According to DFT-HSE06, orthorhombic LiGeBr3 (space group No. 33) has a calculated Eg (direct) of 4.20 eV.
According to DFT-HSE06, cubic LiTl2YF6 (space group No. 225) has a calculated Eg (direct) of 5.49 eV.
At the DFT-HSE06 level, orthorhombic K2HfS2F2 (space group No. 55) shows a calculated Eg (direct) of 2.88 eV.
At the DFT-HSE06 level, Li4WO5 (space group I4) shows a calculated Eg (direct) of 5.03 eV, a calculated band gap with SOC of 4.88 eV, a volumetric mass density of 5.43 g/cm^3 and a decomposition energy (negative if stable) of 32 meV per atom. Experimentally, Li4WO5 (P-1) has an optical gap of 4.12 eV (powder, absorption onset in UV-Vis diffuse reflectance) and a band gap of 4.12 eV (powder, UV-Vis diffuse reflectance).
At the DFT-HSE06 level, triclinic CuHg3Te2I3 (space group No. 1) shows a calculated Eg (direct) of 1.59 eV.
At the DFT-HSE06 level, tetragonal RbNa2BN2 (space group No. 139) shows a calculated Eg (direct) of 3.69 eV.
At the DFT-HSE06 level, rhombohedral Sb2TeSe2 (space group No. 166) shows a calculated Eg (direct) of 0.82 eV.
At the DFT-HSE06 level, orthorhombic ZnBe2S3 (space group No. 31) shows a calculated Eg (direct) of 3.69 eV.
According to DFT-r2SCAN, monoclinic KHTeO3 (space group No. 4) has a calculated Eg (direct) of 3.52 eV.
At the DFT-HSE06 level, orthorhombic CaSO4 (space group No. 63) shows a calculated Eg (direct) of 7.55 eV.
According to DFT-r2SCAN, CaBeF4 (space group I41/a) has a calculated Eg (direct) of 9.07 eV.
At the DFT-HSE06 level, trigonal Hg3TiSe2F6 (space group No. 164) shows a calculated Eg (direct) of 4.16 eV.
According to DFT-HSE06, rhombohedral MnWN2 (space group No. 160) has a calculated Eg (direct) of 1.79 eV.
At the DFT-HSE06 level, Bi2MgTe3I2 (space group P-3m1) shows a calculated Eg (direct) of 1.68 eV.
According to DFT-HSE06, NaAcPo2 (space group P-3m1) has a calculated Eg (direct) of 2.26 eV, a volumetric mass density of 6.91 g/cm^3 and a decomposition energy (negative if stable) of 32 meV per atom.
According to DFT-HSE06, rhombohedral MgZrF6 (space group No. 148) has a calculated Eg (direct) of 9.25 eV.
At the DFT-r2SCAN level, monoclinic Hg4Sc2O5 (space group No. 12) shows a calculated Eg (direct) of 1.68 eV.
According to DFT-HSE06, rhombohedral Cu3NbSe3S (space group No. 160) has a calculated Eg (direct) of 2.75 eV.
At the DFT-HSE06 level, monoclinic In5Te6Cl3 (space group No. 6) shows a calculated Eg (direct) of 1.41 eV.
According to DFT-r2SCAN, KGaO2 (space group Ima2) has a calculated Eg (direct) of 3.62 eV.
At the DFT-HSE06 level, tetragonal K2(N3)I (space group No. 127) shows a calculated Eg (direct) of 5.27 eV.
At the DFT-HSE06 level, Pa2SnO6 (space group P-31m) shows a calculated Eg (direct) of 3.37 eV.
According to DFT-HSE06, orthorhombic Ca3Y(BO3)3 (space group No. 38) has a calculated Eg (direct) of 6.06 eV.
According to DFT-HSE06, NaLiSO4 (space group P1) has a calculated Eg (direct) of 7.60 eV.